Simulation summary

Q: What does rev-vdW-DF2 give for a sheet of WS2 (two layers, turned 180°, S over W)?
A: The electron affinity χ is 4.14 eV.

Task: estimate the HSE03 result for a sheet of BiSbSeTe2 (two layers, parallel, Te over Sb) (remark: doubtful).
Answer: ionization energy 5.18 eV

Task: estimate the GGA-PBEsol result for BiLaK (Imm2, no. 44).
Answer: mean atomic volume 36.4 Å³ per atom

Q: What does r²SCAN give for InSc2AlO6 (R3) (remark: doubtful: it includes the strain energy of another functional's geometry)?
A: The formation energy per atom is -3.17 eV atom⁻¹.

Q: What does PET-MAD-S 1.6 (machine-learned potential) give for ZrMoN2 (P-6m2)?
A: The Hill shear modulus is 150.1 GPa, the polycrystalline Young's modulus (Hill) is 365.8 GPa, the second-order elastic constant C11 is 420.6 GPa, the second-order elastic constant C12 is 148.3 GPa, the second-order elastic constant C13 is 85.02 GPa and the second-order elastic constant C33 is 469.8 GPa.

Task: estimate the GGA-PBE result for rock-salt cadmium(II) telluride (remark: doubtful).
Answer: electronic DOS in a window of about ±0.4 eV centered on the Fermi energy 0.368 states/eV per atom

Q: What does PBE+D3(BJ) give for ordered Hf₀.₅Zr₀.₅Ta₀.₅Nb₀.₅S₄ (Pm, no. 6) (superlattice with a 2 + 2 repeat)?
A: The density is 5.592 g/cm^3, the average nearest-neighbor distance ⟨dNN⟩ is 2.484 Å, the lattice constant a is 6.010 Å, the lattice constant b is 3.447 Å, the unit-cell parameter c is 22.93 Å and the angle between the a and c axes of the conventional cell is 90.16 °.

Q: What does HSE06@PBE give for a freestanding sheet of BiSbSTe₂ (two monolayers stacked with a 180° twist, tellurium above antimony) (remark: doubtful)?
A: The ionization energy is 5.02 eV.

Q: What does PET-OMat-S (machine-learned potential) give for Cd4S3Se (Amm2)?
A: The mean atomic volume is 27.1 Å³ per atom.

Q: What does MACE-MPA-0 (machine-learned potential) give for LaTeBr (Pnma, no. 62)?
A: The mean atomic volume is 30.6 Å³ per atom.

Q: What does r²SCAN give for cubic BZO (remark: doubtful)?
A: The mh* (harmonic average over directions) is 1.271 m_e.

Task: estimate the rSCAN result for HfNbZrCN₂ (P4/mmm, no. 123) (superlattice with a 1 + 1 repeat).
Answer: electronic DOS in a window of about ±0.4 eV centered on the Fermi energy 0.325 states/eV per atom

Task: estimate the revPBE+D3(BJ) result for a freestanding sheet of gallium(II) selenide (GaSe) (180°-twisted bilayer with Se in the hollow position).
Answer: calculated minimum direct band gap 1.585 eV

Q: What does SCAN give for a freestanding sheet of thallous oxide (Tl₂O) (180°-twisted bilayer, Tl-on-Tl stacking)?
A: The electron affinity χ is 4.05 eV.

Task: estimate the PBE+D3(BJ) result for Zn₂PBr (P3m1, no. 156).
Answer: formation energy per atom -0.41 eV atom⁻¹

Task: estimate the mBJ result for ordered In₀.₅Al₀.₅As (R3m, no. 160).
Answer: calculated E_gap 1.16 eV

Q: What does PET-OMAD-S (machine-learned potential) give for MoTaTi (Imma, no. 74)?
A: The mean atomic volume is 16.5 Å³ per atom.

Q: What does r2SCAN+rVV10 give for a freestanding sheet of indium(II) telluride (InTe) (2L, parallel, top-layer Te over bottom-layer In)?
A: The ionization energy is 5.28 eV.

In experiments on Hf0.5Ti0.5O2 (orthorhombic, Pbcn), the optical gap is 3.42 eV (film, as deposited, indirect allowed transition, XPS Hf:Ti 0.48:0.52, optical absorption).
Q: What does GGA-PBE give for ordered Hf₀.₅Ti₀.₅O₂ (P2/c, no. 13) (superlattice with a 2 + 2 repeat)?
A: The calculated E_gap is 3.00 eV.

Task: estimate the GGA-PBEsol result for LiNaTe (P4/nmm, no. 129) (remark: doubtful).
Answer: mh* (harmonic average over directions) 0.456 m_e

Q: What does MEAM (force field) give for NiMnCo₄Fe₂ (P4/mmm, no. 123) (superlattice with a 1 + 1 repeat)?
A: The B0 is 203 GPa.

Q: What does DFT-LDA give for WSeS (P-3m1) (2 + 2 superlattice)?
A: The electron band mass is 0.47 m_e.

Task: estimate the GLLB-SC result for Zn₃Mg₃SSe₅ (Cm, no. 8) (superlattice with a 1 + 1 repeat).
Answer: mh* (harmonic average over directions) 0.480 m_e

Q: What does MACE-MPA-0 (machine-learned potential) give for ordered HfGe₀.₅Si₀.₅O₄ (Cmmm, no. 65)?
A: The Hill shear modulus is 115.6 GPa, the polycrystalline Young's modulus (Hill) is 293.4 GPa, the Γ-point frequency of the computational cell's topmost phonon branch is 802.2 cm-1, the ν (Hill average) is 0.269, the longitudinal sound speed in the polycrystalline material is 6.943 km/s and the transverse sound velocity vt of the polycrystalline aggregate is 3.901 km/s.

Task: estimate the optB88-vdW result for MoWN2 (P3m1) (2 + 2 superlattice).
Answer: mean atomic volume 10.3 Å³ per atom

Q: What does rev-vdW-DF2 give for SnGe3Se2S2 (Pm)?
A: The mean atomic volume is 23.2 Å³ per atom.

In experiments on NiTe2 (P-3m1), the band gap is 0 eV (a metal, no gap).
Q: What does GGA-PBEsol give for melonite (nickel ditelluride)?
A: The calculated E_gap is 0.00 eV.

Task: estimate the optB88-vdW result for K2AgAs (Cmcm).
Answer: calculated E_gap 1.17 eV

Experimentally, Al2YSi2 (P-3m1) has a = 4.195, c = 6.581 Å (powder, X-ray diffraction).
Q: What does GGA-PBEsol give for Al₂YSi₂ (P-3m1, no. 164)?
A: The density is 3.368 g/cm^3, the average nearest-neighbor distance ⟨dNN⟩ is 2.581 Å, the lattice constant a is 4.177 Å, the unit-cell parameter c is 6.495 Å and the average distance from Si to its 4 nearest neighbors is 2.500 Å.

Measurements on ZnS (P63mc) find a band gap of 3.85 eV (4H).
Q: What does GGA-PBE give for 4H-ZnS (P63mc)?
A: The calculated E_gap is 2.04 eV.

Q: What does DFT-LDA give for a sheet of HfSTe (two layers, parallel, S over a hollow)?
A: The vacuum work function is 5.50 eV.

Q: What does GGA-PBEsol give for NiPt₂Co (Pmmm, no. 47)?
A: The calculated E_gap is 0.00 eV.